Computed values

According to PBE0@PBE, CsCl-type lithium bromide has a calculated energy band gap of 4.93 eV. Experimentally, LiBr (NaCl structure, Fm-3m) has a band gap of 7.6 eV.
According to PBE, orthorhombic Fe2CuNi5 [Pmmm] (-0.5% biaxial strain in the (001) plane) has a lattice parameter a of 3.490 angstrom, a length of lattice vector b of 3.562 angstrom, a c-axis length of 7.227 angstrom, a density of 8.663 g/cm³, a nearest-neighbor distance averaged over all atoms of 2.490 angstrom and a shortest center-to-vertex distance in the Cu coordination polyhedron of 2.493 angstrom.
At the PET-OMAD-S (machine-learned potential) level, trigonal Ge3Si [P3m1] (+1.2% uniaxial strain along [11-20]) shows a strain energy Es of 1.045 meV/atom and a uniaxial stress σ (positive in tension) of 1.295 GPa.
At the PBEsol level, orthorhombic SnGe2N4 [Imma] (-1% biaxial strain in the (001) plane) shows a lattice parameter a of 5.950 angstrom, a length of lattice vector b of 5.990 angstrom, a c-axis length of 8.577 angstrom, a density of 6.954 g/cm³, a nearest-neighbor distance averaged over all atoms of 1.954 angstrom and a shortest center-to-vertex distance in the N coordination polyhedron of 1.880 angstrom.
At the r2SCAN level, alpha-magnesium dihydride [P42/mnm] shows an E_form of -0.26 eV per atom. In the lab, MgH2 (P42/mnm) shows a formation enthalpy of -76.1 kJ/mol, or -0.2629 eV/atom (accepted experimental value).
At the MACE-MPA-0 (machine-learned potential) level, trigonal Al2NP [P3m1] shows an E_form of -0.80 eV per atom.
According to PBE, a sheet of VS2 (-1.5% uniaxial strain along a shortest lattice vector) has a net magnetic moment μ of 0.31 μB per atom.
At the PBE level, Ca4Fe3B2C3 [C2/m] shows a volume per atom of 16.9 Å³/atom.
According to PBEsol, cubic VZr [Pm-3m] has a lattice parameter a of 3.318 angstrom, a density of 6.465 g/cm³, a nearest-neighbor distance averaged over all atoms of 2.873 angstrom, a shortest center-to-vertex distance in the V coordination polyhedron of 2.873 angstrom and a longest center-to-vertex distance in the V coordination polyhedron of 2.873 angstrom.
At the LDA+U level, orthorhombic MgZn2O3 [Cmc21] shows a directional harmonic mean hole mass ⟨1/mh*⟩⁻¹ of 0.864 m₀.
At the PBEsol level, cubic perovskite barium titanium oxide (+3% uniaxial strain along [001]) shows a strain energy Es of 8.119 meV/atom and a uniaxial stress σ (positive in tension) of 6.860 GPa.
According to LAK, Sc2AlN3 [Imm2] (on the lattice of In2AlN3) (remark: doubtful) has a conduction-band effective mass of 1.03 m₀.
At the PBEsol level, monoclinic La2Pd2ZnSn [Pc] (-1.2% biaxial strain in the (100) plane) shows a volume per atom of 22.7 Å³/atom.
At the PBEsol level, orthorhombic MnPd2 [Pnma] (+0.5% uniaxial strain along [001]) shows a volume per atom of 14.2 Å³/atom.
At the SevenNet-l3i5 (machine-learned potential) level, tetragonal Na4MnTe2Cl2 [I4/mmm] (remark: not the ground state) shows a Voigt–Reuss–Hill shear modulus of 9.86 GPa, a VRH-averaged elastic modulus E of 25.02 GPa, an elastic stiffness c11 of 50.23 GPa, an elastic stiffness c12 of 22.05 GPa, an elastic stiffness c13 of 8.95 GPa and an elastic stiffness c33 of 15.65 GPa.
At the PBE level, tetragonal LaBiAl2O6 [I-42m] shows a volume per atom of 11.1 Å³/atom.
According to PBEsol, trigonal NbMoN2 [P-3m1] (+1.5% biaxial strain in the (0001) plane) has a strain component in the direction normal to (0001) of -0.992 %.
At the PET-OMAD-S (machine-learned potential) level, tetragonal SbGaAl2N4 [P-42m] shows a lowest q = 0 optical phonon frequency ν_opt (minus sign if imaginary) of 59.08 cm^-1.
According to PBE+rVV10L, SnSi3Ge4 [Cm] (remark: doubtful: it includes the strain energy of another functional's geometry) has an E_form of 0.08 eV per atom.
According to PBEsol, hexagonal MoSiC2 [P63mc] has a lattice parameter a of 3.088 angstrom, a c-axis length of 11.12 angstrom, a density of 5.351 g/cm³, a nearest-neighbor distance averaged over all atoms of 1.928 angstrom, a shortest center-to-vertex distance in the C coordination polyhedron of 1.873 angstrom and a longest center-to-vertex distance in the C coordination polyhedron of 2.094 angstrom.
According to SevenNet-0 (machine-learned potential), tetragonal Pb2NbSnO6 [P4/mmm] (remark: without LO-TO splitting) has a highest phonon wavenumber at q = 0 (without LO–TO splitting) of 624 cm^-1.
At the PBEsol level, PbVSe3 [Pm-3m] (remark: not the ground state; doubtful) shows a maximum local spin moment of 1.205 μ_B.
According to GW (G₀W₀@PBE), zinc-blende SiGe [F-43m] (+1.12% shear strain between [110] and [001]) has a calculated energy band gap of 0.96 eV. When Si0.5Ge0.5 (alloy, amorphous) is measured, the optical gap is 1.43 eV (film, hydrogenated a-Si,Ge:H, about 50 at.% Ge, magnetron sputtered, Tauc plot).
At the LDA (VWN) level, tetragonal LiFeP [P4/nmm] shows a DOS near EF (about ±0.2 eV) of 0.507 states/eV per atom.
At the r2SCAN level, rhombohedral AgAl [R-3m] (started as R-3m) (remark: doubtful) shows a Fermi-surface average of vF of 9.087 10⁵ m/s.
At the PET-MAD-S 1.6+D3(BJ) (machine-learned potential) level, a 2D sheet of InGaS2 (on the lattice of InGaSe2) (remark: without LO-TO splitting) shows a highest phonon wavenumber at q = 0 (without LO–TO splitting) of 302 cm^-1.
At the PET-OMat-S (machine-learned potential) level, CdZnO2 [R3m] (at 8 GPa) shows a lowest q = 0 optical phonon frequency ν_opt (minus sign if imaginary) of 50.38 cm^-1.
According to PW91, tetragonal NiCu [P4/mmm] (on the lattice of AuCu) (remark: doubtful: it relaxed to a cell whose proportions differ from the given one's by over 8%) has a DOS near EF (about ±0.2 eV) of 1.553 states/eV per atom, a Fermi-surface average of vF of 2.081 10⁵ m/s, a spin polarization near the Fermi level of -70.97 % and a maximum local spin moment of 0.404 μ_B.
At the LDA level, rhombohedral BiScSe2Te [R3m] shows a conduction-band effective mass of 1.04 m₀.
According to PBE+D3(BJ), monoclinic ZrPtSe4 [P2/m] (+3% uniaxial strain along [100]) has a longest center-to-vertex distance in the Zr coordination polyhedron of 2.687 angstrom and a mean transverse strain ε_trans of -0.443 %.
According to PBEsol, rhombohedral lanthanum aluminum oxide (on the lattice of YAlO3) has a lowest q = 0 optical phonon frequency ν_opt (minus sign if imaginary) of 73.70 cm^-1, a one-third of the trace of the high-frequency dielectric tensor of 4.791, a long-wavelength index of refraction (isotropic average) of 2.189 and an optical birefringence (extraordinary minus ordinary) of -0.011. As measured, unstrained LaAlO3 (R-3c) has a refractive index of 2 (single crystal, at 611 nm). As measured, unstrained LaAlO3 (perovskite, R-3c) has an electronic permittivity of 4.51 (single crystal, FTIR reflectivity with factorized TO-LO fit).
At the PBEsol level, Ta2O5 [Cmmm] (+1.6% biaxial strain in the (001) plane) shows a lattice parameter a of 3.901 angstrom, a length of lattice vector b of 13.22 angstrom, a c-axis length of 3.853 angstrom, a density of 7.388 g/cm³, a nearest-neighbor distance averaged over all atoms of 1.954 angstrom and a shortest center-to-vertex distance in the Ta coordination polyhedron of 1.927 angstrom. As measured, unstrained Ta2O5 (tetragonal (high)) has a density of 8.5 g/cm³.